Calculated properties

With B3LYP, we obtain for CdHgPBr (space group Pmm2, #25) a calculated band gap of 2.03 eV. With LDA (VWN), we obtain for Cs$_2$TeI$_6$ (cesium hexaiodotellurate) (space group Fm$\bar{3}$m, #225) (+2.4% [110]/[001] shear strain) a calculated band gap of 1.07 eV. Experimentally, unstrained Cs2TeI6 (Fm-3m) has an optical gap of 1.59 eV (UV-vis reflectance). With r2SCAN, we obtain for GeSSe (space group P3m1, #156) (at the lattice parameters of SnSSe) a calculated band gap of 0.18 eV. Calculations on AlBN$_2$ (space group P3m1, #156) (biaxial ε$_∥$ = -2.4%, (0001) plane) with GW (G₀W₀@PBE) yield a calculated band gap of 5.22 eV. With PBEsol, we obtain for Co6PtNi (space group P-6m2) (+1% uniaxial strain along [11-20]) a calculated band gap of 0.00 eV. With PBEsol, we obtain for Ti$_9$Nb (space group P$\bar{6}$m2, #187) (-3% [0001] uniaxial strain) a calculated band gap of 0.00 eV. In the lab, unstrained Nb0.1Ti0.9 (alloy) shows a band gap of 0 eV (a metal, no gap). With LDA, we obtain for cubic strontium titanium oxide (space group Pm$\bar{3}$m, #221) (biaxial ε$_∥$ = +1.5%, (001) plane) a calculated band gap of 1.66 eV. In the lab, unstrained SrTiO3 (Pm-3m) shows a band gap of 3.2 eV (bulk). With r2SCAN, we obtain for Ba$_2$SrIrO$_6$ (space group Fm$\bar{3}$m, #225) (-3% [001] uniaxial strain) (remark: not the ground state) a calculated band gap of 0.25 eV.